ordered CsSbSe0.5Te1.5 in P1 was studied in MS0, where its volume equals 47.7 Å³/atom.

Within PET-MAD-S 1.6+D3(BJ) (machine-learned potential), Al2Ca2Se5 in P-3m1 is found to have a volume of 25.6 Å³/atom.

HfPd2Pt in I4/mmm was studied in LAK, where its volume equals 16.8 Å³/atom.

GePtSi in P-62m was studied in PET-OMat-S (machine-learned potential), where its volume equals 17.0 Å³/atom.

cubic antiperovskite Ba3NSn was studied in PBEsol, where its volume equals 32.3 Å³/atom.

Within SOGGA, CoPd3 in P4/mmm (+1% biaxial strain in the (001) plane) is found to have a volume of 13.6 Å³/atom.

AgAlSe4Si in I-4 (ε_[001] = -1%, uniaxial) was studied in PET-OMAD-S (machine-learned potential), where its volume equals 23.7 Å³/atom.

Cu2TeBr6 in R-3 was studied in rev-vdW-DF2, where its volume equals 28.5 Å³/atom.

Ge4IrNi in P4/mmm was studied in PBEsol, where its volume equals 16.1 Å³/atom.

ordered Si0.5Ge0.5 in P-6m2 (+1% equibiaxial strain in (0001)) was studied in OFR2, where its volume equals 21.4 Å³/atom.

Ag2Sn in Cmcm was studied in PBEsol, where its volume equals 19.1 Å³/atom.

GaMgP in P4/nmm was studied in PBEsol, where its volume equals 19.0 Å³/atom.

C2InMn2 in Cmmm was studied in HSE06 (remark: not the ground state; doubtful), where its volume equals 13.2 Å³/atom.

ordered Ga0.6Al0.4P0.4Sb0.6 in R3m was studied in PET-MAD-S 1.6 (machine-learned potential), where its volume equals 25.5 Å³/atom.

C3NNb4 in Fmm2 was studied in HSE06, where its volume equals 11.2 Å³/atom.

Within vdW-DF3-opt1, SrGaAlS4 in P4/nbm is found to have a volume of 22.9 Å³/atom.

Within r2SCAN+rVV10, F3OW in Cmcm (+1.6% equibiaxial strain in (100)) is found to have a volume of 12.7 Å³/atom.

In the lab, Au (Fm-3m) shows a volume of 16.96 Å³/atom (diffraction). Within PET-OMAD-S (machine-learned potential), Au in R-3m is found to have a volume of 16.9 Å³/atom.

Within LDA, LiBiCl6 in P312 is found to have a volume of 22.4 Å³/atom.

Within rVV10, Hf3Se3S2Te in P1 is found to have a volume of 26.1 Å³/atom.

BaS3Sr2 in Immm was studied in r2SCAN, where its volume equals 31.1 Å³/atom.

Within HSE06, H2TeZr in R3m is found to have a volume of 14.0 Å³/atom.

Within rev-vdW-DF2, TaZnAl2 in P4/mmm is found to have a volume of 15.4 Å³/atom.

HfZr2PbO8 in I-42m (at 2.5 GPa) was studied in r2SCAN, where its volume equals 11.5 Å³/atom.